Calculated properties

crystal	symmetry	system	functional	remark	result	lab value
MgCd2SeTe2	Cm	at 4 GPa	r²SCAN	without LO-TO splitting	ω_max(Γ) 319 1/cm	-
BaLaS2F	P4/nmm	-0.5% biaxial strain parallel to (100)	PBEsol	-	ΔE vs. the undeformed cell 0.374 meV per atom; mean in-plane stress σ_∥ (positive = tensile) -0.478 GPa	-
Cu3VSe3Te	R3m	-	PET-OMAD-S+D3(BJ) (machine-learned potential)	-	ΔH_f -0.3 eV per atom	-
L10 VRh	-	-	LDA	-	electronic density of states near the Fermi level (within about 0.4 eV) 1.127 states/eV per atom	-
Pt2IBr3	P1	-3% biaxial strain parallel to (001)	r²SCAN	-	lowest zone-center optical phonon frequency (negative if imaginary) 32.87 1/cm; average high-frequency dielectric constant 6.439; directionally averaged long-wavelength refractive index 2.538	-
KNaNb2O6	R3m	-	PBEsol	-	CBM effective mass 0.67 mₑ	-
Hf2W2N3	Imm2	-	PBEsol	-	ΔH_f -0.9 eV per atom	-
Y2Hf3TiIr4	C222	-	r²SCAN	-	electronic density of states near the Fermi level (within about 0.4 eV) 0.779 states/eV per atom; highest Gamma-point phonon wavenumber of the calculated cell 272.4 1/cm; YTi2Ir2–YHf2Ir2 mixing energy (I4/mmm endmembers as reference) 12.20 meV per atom	-
zinc-blende CdS	-	uniaxial [001] strain of +1%	PET-OMat-S (machine-learned potential)	-	mean atomic volume 26 Å³/atom	unstrained CdS (F-43m): volume = 24.81 Å³/atom (diffraction)
GaAl2N3	I-4m2	uniaxial [001] strain of -1.5%	PBE0	-	calculated band-gap energy 5.3 eV	GaAl2N3 (alloy, P63mc): band gap = 4.87 eV (film, optical transmittance and reflectance)
CdHg3S3Te	Pmn21	-	PET-OMat-S+D3(BJ) (machine-learned potential)	-	mean atomic volume 28 Å³/atom	-
SrAu2AgGe	Imm2	-	HSE06	-	mean atomic volume 23 Å³/atom	-
Ga5P4Sb	R3m	-	HISS+SOC	doubtful	CBM effective mass 0.21 mₑ	-
ZrTa3O6	R-3	-	HSE06	-	calculated band-gap energy 2.0 eV	-
Ta3NbSe8	R-3m	-	r2SCAN+D3(BJ)	-	ΔH_f -0.9 eV per atom	-
monoclinic InSe	-	-	HSE06+D3(BJ)	-	calculated E_g^dir 1.719 eV	InSe (rhombohedral, R3m): smallest direct gap = 1.35 eV
InSnSb	P3m1	-1.5% uniaxial strain along [0001]	rev-vdW-DF2	-	mean atomic volume 30 Å³/atom	-
NaBO2	Cmc21	uniaxial [010] strain of +3%	PBEsol	-	ΔE vs. the undeformed cell 2.081 meV per atom; stress along the uniaxial loading direction (positive for tension) 1.810 GPa	-
GaAsSiTe	P3m1	-	r2SCAN+rVV10	-	mean atomic volume 26 Å³/atom	-
NbCu2	I4/mmm	-	HSEsol	-	electronic density of states near the Fermi level (within about 0.2 eV) 0.588 states/eV per atom; arithmetic mean of the Voigt and Reuss shear moduli 51.15 GPa; Hill-averaged Young's modulus 139.2 GPa; c11 228.6 GPa; c12 140.6 GPa; c13 138.5 GPa	-
Na2CuAs	Cmcm	uniaxial [001] strain of -2%	HSE06	-	calculated E_g^dir 1.423 eV; ΔE vs. the undeformed cell 1.326 meV per atom; stress along the uniaxial loading direction (positive for tension) -1.026 GPa	-
Tl2SrPbBr6	R3	-	DD-PBE0	-	calculated band-gap energy 5.2 eV	-
Ta2FeCoCu4	Cmmm	-	r²SCAN	-	mean atomic volume 13 Å³/atom	-
SnMo2CGe2	I-4m2	-	HSE06	-	ΔH_f 0.5 eV per atom	-
Fe3GaSi2	P6/mmm	+1.6% biaxial strain in the (0001) plane, other dimensions held	HSE06	-	magnetic moment per atom 0.0 μB/atom	-
L12 MnNi3	Pm-3m	-	HSE12s	-	mean atomic volume 12 Å³/atom	volume = 11.60 Å³/atom (diffraction)
MoTa2W3	P2/m	-	PBEsol	-	ρ(300 K) 5 micro-ohm cm	-
Ti4C2AsP	P-6m2	-	AM05	doubtful: it includes the strain energy of another functional's geometry	ΔH_f -1.0 eV per atom	-
FePd7	Fm-3m	-	r²SCAN	-	calculated band-gap energy 0.0 eV	-
Mg2AuAg	Fm-3m	started as Fm-3m	LDA	doubtful: it includes the strain energy of another functional's geometry	ΔH_f -0.5 eV per atom	-
Ta5ZrCN2	P3m1	-	PBEsol	-	ΔH_f -0.9 eV per atom	-
Mg2Sn2GeO8	C2	-	HSE06	doubtful: it includes the strain energy of another functional's geometry	Mg2Ge3O8–Mg2Sn3O8 mixing energy (C2/m endmembers as reference) 18.47 meV per atom	-